formula  symmetry  case  functional  remark  result  experimental value
HfIr$_3$  Pm-3m, #221  +1.5% shear, axes [001] and [110]  AM05  -  density of states N(E) averaged over approximately E$_F$ ± 0.2 eV 0.680 states/eV per atom; average Fermi velocity 5.098 10⁵ m/s; energy difference ΔE with respect to the unstrained lattice 2.475 meV per atom; shear stress component 3.526 GPa  -
YScC  P2/m, #10  -  PBEsol  without LO-TO splitting  ω$_{max}$(Γ) 536 cm-1  -
Nb$_3$As  Pm-3n, #223  -  HSE06  without LO-TO splitting  ω$_{max}$(Γ) 286 cm-1  -
Cs2HgClBr3  Immm  +0.5% biaxial strain in the (100) plane  r2SCAN+rVV10+SOC  -  theoretical min. direct gap 2.296 eV  -
CsRbHg2Bi2  P4mm  -  MACE-MPA-0 (machine-learned potential)  without LO-TO splitting  ω$_{max}$(Γ) 73 cm-1  -
inverse Heusler Co$_2$NiGa  -  -  PBEsol  -  net magnetic moment μ 0.74 μB/atom  -
MoRh$_2$Cu  Pmmm, #47  -  PET-OMat-S (machine-learned potential)  -  Hill shear modulus 106.3 GPa; modulus of elasticity (Hill average) 275.2 GPa; ν (Hill average) 0.295; longitudinal sound speed in the polycrystalline material 5.792 km/s; polycrystalline transverse sound velocity 3.124 km/s; θ$_D$^el 431.5 K  -
Si (silicon)  Ia-3, #206  under 3 GPa  SCC-DFTB (tight binding)  -  mean atomic volume 18.0 Å³/atom  Si (Ia-3) at ambient pressure: volume 18.26 Å³/atom (diffraction)
Na$_3$Ca$_3$AsSb$_2$  P-62m, #189  -  r²SCAN  doubtful  electron effective mass m* 0.29 m_0  -
VWMo2Si8  Pmmm  -  PBEsol+DMFT  -  maximum dynamically screened moment of a d shell in the paramagnetic state 0.212 μB; largest instantaneous d-shell magnetic moment 1.799 μB; mass enhancement factor 1.120  -
Sn$_2$Se$_2$S  Pm, #6  -  HSE06  doubtful: it includes the strain energy of another functional's geometry  formation energy referenced to the R-3m phases of Sn$_2$Se$_3$ and Sn$_2$S$_3$ 3.731 meV per atom  -
Li3PS4  P-43m  -  BLYP  -  lowest q = 0 optical phonon frequency ν$_{opt}$ (minus sign if imaginary) 114.9 cm-1  -
TiPdGe  P-62m, #189  -  HSE06  -  heat of formation -0.80 eV atom⁻¹  -
Zn3SeTe2  P3m1  -  mBJ  -  harmonic average of the effective mass of holes over crystal directions 0.336 m_0  -
B$_3$N$_2$P  I-4m2, #119  -  PET-MAD-S 1.6 (machine-learned potential)  -  bulk modulus B$_0$ 252 GPa  -
ZrPt2Ni  P4/mmm  -  AM05  -  mean atomic volume 14.9 Å³/atom  -
TiTaCr$_4$  F-43m, #216  (110) biaxial strain, ε = -1%  MACE-MPA-0 (machine-learned potential)  without LO-TO splitting  ω$_{max}$(Γ) 312 cm-1  -
Ba2CuAgGe6  Amm2  -  r²SCAN  without LO-TO splitting  ω$_{max}$(Γ) 204 cm-1  -
IrRh$_2$Al$_3$  P4/mmm, #123  -  MS-PBEl  -  heat of formation -1.12 eV atom⁻¹  -
Y$_4$InZn  P4/mmm, #123  keeping the Y$_4$AuZn lattice  r²SCAN  -  density of states N(E) averaged over approximately E$_F$ ± 0.2 eV 1.084 states/eV per atom  -
Sc$_6$CoPtCu$_4$  C2/m, #12  -  SevenNet-l3i5 (machine-learned potential)  -  polycrystalline transverse sound velocity 2.294 km/s; θ$_D$^el 298.2 K  -
SiC (silicon carbide)  Imm2, #44  under 4 GPa  GFN1-xTB (tight binding)  -  theoretical VBM–CBM gap 1.08 eV  SiC (2H) at ambient pressure: band gap 3.33 eV (low temperature)
ordered Sn$_{0.75}$Ge$_{0.25}$O$_2$  P-4m2, #115  (110) biaxial strain, ε = +1%  PBEsol  without LO-TO splitting  ω$_{max}$(Γ) 758 cm-1  -
Ag$_2$H$_6$N$_2$IBr  Pm, #6  -  r²SCAN  doubtful  harmonic average of the effective mass of holes over crystal directions 1.814 m_0  -